Compound & Space group & Case & expt. & Functional & Result \\
\hline
Pb$_{3}$SnO$_{4}$ & P4mm & - & - & LDA & cell volume per atom 18.3 Å3/atom \\
fluorite ceria & - & +1% biaxial strain in the (111) plane & unstrained CeO2 (cubic fluorite, Fm-3m): smallest direct gap 3.27 eV (powder, UV-vis absorption) & PBEsol & computed E$_{g}$ (direct) 2.026 eV \\
Co3Ag & Pmmm & - & - & EAM (force field) & compression modulus 151 GPa \\
InCu7O4 & C2/m & - & - & PBEsol & formation energy from the elements -0.40 eV/atom \\
TaNb$_{4}$VN$_{6}$ & P$\bar{6}$ & -1% uniaxial strain along [1-100] & - & r2SCAN & mean lateral strain ε$_{lat}$ 0.259 % \\
TiTaNbC$_{3}$ & P3m1 & - & - & LDA & N(E) within ~0.4 eV of E$_{F}$ 0.321 states/eV per atom \\
Ta$_{6}$CN$_{2}$ & P312 & - & - & PBE & cell volume per atom 13.6 Å3/atom \\
SnGeSe2 & P4/mmm & - & - & PET-OMAD-S (machine-learned potential) & cell volume per atom 23.9 Å3/atom \\